Calculated properties

1. Si7C (space group Pm, monoclinic), under an applied pressure of 5 GPa: v2-sregTM computed energy gap 0.00 eV
2. AgZnGaS3 (space group Cm), +2% biaxial strain in the (001) plane: DFT-PBEsol (remark: doubtful) hole effective mass m_h* harmonically averaged over directions 1.163 m₀
3. NaO3I (space group R3m, rhombohedral): DFT-PBEsol average volume per atom 16.9 A^3/atom [lab value: NaO3I (Pna21): volume = 14.94 Å³/atom (diffraction)]
4. K2Sb2TeSe3 (space group P1, triclinic): HLE17 m_e* 0.48 m₀